DFT results

According to DFT (r2SCAN), ThCr2Si2-type Ir2YSi2 (104) has a γ_surf of 1.91 J m⁻². At the DFT (r2SCAN) level, TbFe4C (P6/mmm) shows a G-modulus of 86 GPa and an elastic modulus of 218 GPa. At the r2SCAN+rVV10 level, chalcopyrite CdSiAs2 (I-42d) (temperature: 600) shows a lattice contribution to the c-axis thermal conductivity at 600 K from Boltzmann transport theory at the r2SCAN level of 2.98 W/(m·K). According to DFT (r2SCAN), intermetallic Ba2Tl3Sn (Cm) has a spectral bandwidth of optical hyperbolicity of 0.00 eV, a CIELAB chroma of 2, a CIELAB L* of 80, a colour coordinate a* of 0.00, a CIELAB b* of -2 and a smallest principal value of ħω_p of 2.29 eV. According to r2SCAN+rVV10, the potassium molybdenum oxide K2Mo2O7 (P-1) has a volume per atom of 15.4 Å^3/atom. In the lab, K2Mo2O7 (P-1) shows a volume of 15.79 Å³/atom (diffraction). At the DFT (r2SCAN) level, intermetallic Mn2CoSn (Imm2) shows a G-modulus of 42 GPa and an elastic modulus of 111 GPa. At the r2SCANh level, orthorhombic Ag2SO4 shows a formation energy per atom of -1.02 eV/atom. As measured, Ag2SO4 (Fddd) has a formation enthalpy of -170.5 kcal/mol (II, 298 K). According to DFT (r2SCAN), intermetallic MnCu4In (P63mc) has a volume per atom of 13.7 Å^3/atom. At the r2SCAN+rVV10 level, Bi5Se5S2 (C2/m) shows a calculated band gap of 0.00 eV. At the HSEsol level, rock-salt BaTe (Fm-3m) shows a calculated band gap of 2.17 eV. At the strained cells' levels (r2SCAN, without spin-orbit coupling) level, In2GeS (I-42d) shows a hole deformation potential of 1.0 eV. At the PBEsol's harmonic phonons, and in part a learned potential's expansion of a structure that it relaxed and DFT didn't level, the scandium molybdenum oxide Sc2MoO6 (P42/mnm) shows a band gap zero-point renormalisation (ZPR) of -477 meV, a band gap shift ΔEg at 300 K with respect to the static-lattice value of -525 meV and a temperature coefficient of the band gap near 300 K of -0.437 meV/K. At the Boltzmann equation in PET-MAD, on a structure that the potential relaxed and DFT didn't level, HgSnAs2 (I-42d) (temperature: 300, grain: 20) (remark: without scattering by electrons) shows a mean LTC at 300 K (phonon Boltzmann equation, machine-learned force field) of 2.69 W/(m·K), a lattice thermal conductivity along the most conductive direction at 300 K from the Boltzmann transport equation with a machine-learned potential of 2.69 W/(m·K), a smallest principal value of the MLIP-based BTE lattice thermal conductivity tensor at 300 K of 2.69 W/(m·K), an anisotropy factor κ_lat(max)/κ_lat(min) at T = 300 K from the BTE with MLIP force constants of 1.00, a mean lattice contribution to the thermal conductivity at 300 K with all elements monoisotopic (Boltzmann equation, machine-learnt potential) of 2.70 W/(m·K) and a BTE-calculated a-axis lattice thermal conductivity κL at T = 300 K using a machine learning potential (MLP) of 2.69 W/(m·K). At the r2SCAN, Reuss's bound at 300 K level, the erbium manganese silicide ErMn2Si2 (I4/mmm) shows a Reuss bulk modulus KR at 300 K (r2SCAN) of 126.9 GPa. At the DFT (r2SCAN) level, the manganese boride Mn5B6 (Cmmm) shows a volume per atom of 8.2 Å^3/atom. According to Boltzmann equation in r2SCAN, the neodymium iron oxide NdFeO3 (Pnma) has a coherence fraction κC/(κP + κC) at 300 K from r2SCAN BTE calculations of 10.15 % and an average relative linewidth ⟨Γ/ω⟩ at 300 K from the r2SCAN phonon Boltzmann equation of 2.96 %.